{"compound": "beta-Ga2O3", "space_group": "C2/m", "system": "(100) surface, 6.0 Å film", "method": "vdW-DF2", "CBM depth below vacuum [eV]": 5.3, "lab value": "electron affinity = 4 eV (single crystal, (100) face, photoemission spectroscopy)"}
{"compound": "GeSc2SeTe3", "space_group": "Imm2", "system": "(100) face, 14.3 Å thick film", "method": "PBEsol", "CBM depth below vacuum [eV]": 4.4}
{"compound": "SnGeS2", "space_group": "Pmc2_1", "system": "nanosheet, 4-layer slab", "method": "rev-vdW-DF2", "remark": "doubtful", "CBM depth below vacuum [eV]": 4.8}
{"compound": "H2CdO2", "system": "neutral missing oxygen atom in a sheet, 35-site supercell", "method": "PBEsol", "remark": "doubtful", "CBM depth below vacuum [eV]": 1.7}
{"compound": "LaSiGeTaO8", "space_group": "I-4m2", "system": "(100) face, 10.4 Å thick film", "method": "PBEsol", "CBM depth below vacuum [eV]": 4.3}
{"compound": "H2MgO2", "system": "sheet", "method": "PBEsol", "CBM depth below vacuum [eV]": 1.1}
{"compound": "B2 KCl", "space_group": "Pm-3m", "system": "(110) surface, 7.9 Å film", "method": "PBEsol", "CBM depth below vacuum [eV]": 1.3, "lab value": "KCl (Fm-3m): electron affinity = 0.413 eV"}
{"compound": "Bi2Sb4Se6Te3", "system": "nanosheet", "method": "revTPSS", "CBM depth below vacuum [eV]": 4.8}
{"compound": "KNaSe", "space_group": "Pnma", "system": "(100) face, 8.1 Å thick film", "method": "r²SCAN", "CBM depth below vacuum [eV]": 1.4}
{"compound": "GeSiO4", "space_group": "Cc", "system": "(010) face, 8.9 Å thick film", "method": "PBE", "CBM depth below vacuum [eV]": 4.3}
{"compound": "2H-SiGe", "system": "(10-10) face, 10.2 Å thick hydrogen-passivated film", "method": "PBEsol", "CBM depth below vacuum [eV]": 3.6}
{"compound": "BaCP2", "space_group": "R-3m", "system": "(10-10) surface, 9.0 Å film", "method": "PBE", "CBM depth below vacuum [eV]": 3.3}
{"compound": "Au2O3", "space_group": "Fdd2", "system": "(010) surface, 9.6 Å film", "method": "PBEsol", "CBM depth below vacuum [eV]": 6.3}
{"compound": "wurtzite ZnTe", "space_group": "P63mc", "system": "(10-10) surface, 15.1 Å film", "method": "RPBE+D3", "CBM depth below vacuum [eV]": 3.5, "lab value": "ZnTe (F-43m): electron affinity = 3.5 eV (approximate value)"}
{"compound": "Mo2SSe3", "space_group": "P2/m", "system": "sheet, 2 layers", "method": "r2SCAN+D3(BJ)", "CBM depth below vacuum [eV]": 3.9}
{"compound": "YNbO4", "space_group": "P21", "system": "(100) surface, 5.1 Å film", "method": "HSE06+D3(BJ)-ATM", "CBM depth below vacuum [eV]": 3.6}
{"compound": "zinc-blende GaAs", "space_group": "F-43m", "system": "(110) surface, 16.1 Å film", "method": "vdW-DF-C09", "CBM depth below vacuum [eV]": 4.1, "lab value": "electron affinity = 4.07 eV (single crystal, (110) face, photoelectric threshold minus gap)"}
{"compound": "Ga2AlAsSb2", "space_group": "P3m1", "system": "(11-20) face, 6.4 Å thick film", "method": "PBEsol", "CBM depth below vacuum [eV]": 4.8}
{"compound": "C3Si", "space_group": "R3m", "system": "(11-20) face, 5.7 Å thick film", "method": "PBE0@PBE", "CBM depth below vacuum [eV]": 4.0}
{"compound": "Nb2AsP", "space_group": "Imm2", "system": "(010) face, 3.4 Å thick film", "method": "WC+SOC", "CBM depth below vacuum [eV]": 4.9}
{"compound": "SnGe2Te3", "space_group": "Cm", "system": "(010) surface, 8.5 Å film", "method": "PBE", "CBM depth below vacuum [eV]": 4.0}
{"compound": "HfZrS4", "space_group": "C2/m", "system": "nanosheet, 3-layer slab", "method": "LDA", "CBM depth below vacuum [eV]": 5.6}
{"compound": "Sb4Se3Te3", "space_group": "Cm", "system": "nanosheet, 1-layer", "method": "r²SCAN", "remark": "doubtful", "CBM depth below vacuum [eV]": 4.5}
{"compound": "polar orthorhombic zirconium(IV) oxide", "system": "(100) face, 8.0 Å thick film", "method": "PBE", "CBM depth below vacuum [eV]": 3.4, "lab value": "ZrO2 (phase not stated): electron affinity = 2.5 eV"}